Calculated properties

Within DFT (PBEsol), CuZr (space group Pm-3m) (+2% biaxial strain in the (111) plane, other dimensions held) (remark: doubtful: the average over energy may be far from the value at the Fermi level itself, and can even change the other way) is found to have a N(E) within ~0.2 eV of EF of 1.423 states/eV per atom.
LiEu2Ge2 (space group P4/mbm) was studied in PBE+U, where its mean atomic volume equals 27.3 A^3/atom.
BaPbZr2O6 (space group Pmm2) was studied in SevenNet-l3i5 (machine-learned potential), where its mean atomic volume equals 15.4 A^3/atom.
ordered GaP0.5As0.5 (space group P-4m2) (+2.25% shear strain between [110] and [001]) was studied in DFT (PBE) (remark: doubtful), where its ε(0) equals 15.2.
Within rigid-ion Morse (force field), ordered Ge0.5Si0.5O2 (space group P2_12_12) (+1.2% biaxial strain in the (100) plane) is found to have a mean atomic volume of 9.0 A^3/atom.
TiMoRh3Co3 (space group P4mm) was studied in DFT (PBEsol), where its N(E) within ~0.2 eV of EF equals 0.792 states/eV per atom, its G_VRH equals 155.1 GPa, its VRH-averaged elastic modulus E equals 391.0 GPa, its C11 equals 422.0 GPa, its C12 equals 199.2 GPa and its C13 equals 197.8 GPa.
Within r2SCAN+D3(BJ), ordered GaTe0.5Se0.5 (space group P3m1) (at 2 GPa) is found to have a lattice constant a of 3.873 angstrom, a c of 31.72 angstrom, a crystal density of 5.576 g/cm^3, a mean NN distance of 2.474 angstrom, a d_min(Se–first shell) of 2.484 angstrom and a distance from selenium to the furthest atom in its first coordination sphere of 2.487 angstrom.
cubic perovskite SrNbO3 was studied in DFT (PBE), where its N(E) within ~0.2 eV of EF equals 0.247 states/eV per atom.
Within r2SCAN meta-GGA, BiAlO3 (space group R3m) is found to have an orientationally averaged effective hole mass (harmonic average) of 1.389 mₑ.
Within non-SCC DFTB (tight binding), rock-salt SiC (space group Fm-3m) is found to have a mean atomic volume of 11.4 A^3/atom. Experimentally, SiC (R3m) has a volume of 10.35 Å³/atom (diffraction).
La2Rh3Ni2C4 (space group Fmmm) was studied in DFT (PBE), where its maximum local spin moment equals 0.000 μ_B.
TiZrGe2O8 (space group I-4m2) was studied in DFT (PBE) (remark: doubtful: it includes the strain energy of another functional's geometry), where its ΔHf equals -2.30 eV/atom.